DFT-PBE run on AlAg3Na (P6/mmm) finished: density of electronic states g(E) within roughly 0.2 eV on either side of the Fermi level = 0.270 states/eV per atom
DFT-PBE run on FeReAs (P-62m) finished: net magnetic moment μ = 0.1 μB per atom
DFT-PBEsol run on AuAgClBr (P3m1) finished: E_form = -0.1 eV/atom
DFT-PBE run on InBi (P4/nmm), -2.4% uniaxial strain along [001] finished: V/N = 31 Å³ per atom; vs measured: unstrained InBi (P4/nmm): volume = 29.88 Å³/atom (diffraction)
PW91 run on ZnCdO2 (P-4m2) finished: wavenumber of the lowest-lying optical phonon at the Brillouin zone centre (negative if imaginary) = 97.10 cm⁻¹
optB86b-vdW run on CsCl-type AuLi (Pm-3m) (remark: without LO-TO splitting) finished: highest phonon wavenumber at q = 0 (without LO–TO splitting) = 340 cm⁻¹
PBE0 run on Mg3Cd3As4 (P-42m) finished: calculated energy gap = 1.2 eV
HSE06@PBE run on MgCdS2 (R3m), (0001)-plane biaxial strain: +1.5%, cell clamped out of plane finished: calculated minimum direct band gap = 2.680 eV
DFT-r2SCAN run on B5P3As2 (R3m), +2% biaxial strain in the (0001) plane finished: (0001) out-of-plane strain = -0.357 %
DFT-PBEsol run on Bi2Te3, sheet, +1% biaxial strain in its plane finished: mean nearest-neighbour distance = 3.085 Å, z_max − z_min of the atomic positions = 7.425 Å, shortest Bi–X distance (X in the first shell) = 3.048 Å, longest Bi–X distance (X = first-shell neighbor) = 3.232 Å
MACE-MPA-0 (machine-learned potential) run on ilmenite-type ZnGeO3, under 4.5 GPa finished: V/N = 10 Å³ per atom
DFT-PBEsol run on Nb5HfN6 (P-6m2), at the lattice parameters of HfZr5N6 finished: mean nearest-neighbour distance = 2.263 Å, average of the 6 shortest interatomic distances from the Nb site = 2.265 Å
MACE-MPA-0 (machine-learned potential) run on CaCdPd5Zn5 (P3m1) (remark: without LO-TO splitting) finished: highest phonon wavenumber at q = 0 (without LO–TO splitting) = 249 cm⁻¹
SevenNet-l3i5 (machine-learned potential) run on CuBiSe2 (P3m1) (remark: without LO-TO splitting) finished: highest phonon wavenumber at q = 0 (without LO–TO splitting) = 161 cm⁻¹
DFT-PBE run on cubic perovskite PbRbI3 finished: me* = 0.18 m₀
DFT-PBE run on Mn (I4/mmm) finished: density of electronic states g(E) within roughly 0.4 eV on either side of the Fermi level = 1.253 states/eV per atom, highest spin moment of any atom = 1.904 Bohr magnetons; vs measured: Mn (γ): ordered moment = 2.4 μB (for Mn, antiferromagnetic)
DFT-r2SCAN run on ZrSiC2 (R3m) finished: E_form = -0.1 eV/atom
DFT-PBE run on Sn6Mn6V (P6/mmm) finished: a-axis lattice constant = 5.373 Å, cell parameter along the c axis = 8.980 Å
DFT-PBEsol run on CuFe5Se6 (R-3) finished: net magnetic moment μ = 0.9 μB per atom
r2SCAN+D3(BJ) run on ZrF4 (Ccce), at 6 GPa finished: D_calc = 5.038 g/cm3, mean nearest-neighbour distance = 2.087 Å, average F-site bond length (first coordination sphere) = 2.098 Å; vs measured: ZrF4 (C2/c) at ambient pressure: density = 4.6 g/cm³ (289 K)
MACE-MPA-0 (machine-learned potential) run on ZrHfSr2O6 (I4/m) finished: V/N = 14 Å³ per atom
DFT (LDA) run on FeNi2 (Cmmm) (remark: doubtful: it includes the strain energy of another functional's geometry) finished: energy relative to the ordered I4/mmm structure = -14.07 meV per atom
DFT-PBEsol run on FeCo2Mn (C2/m) finished: E_form = 0.1 eV/atom
DFT (LDA) run on Laves phase Bi2Rb finished: V/N = 35 Å³ per atom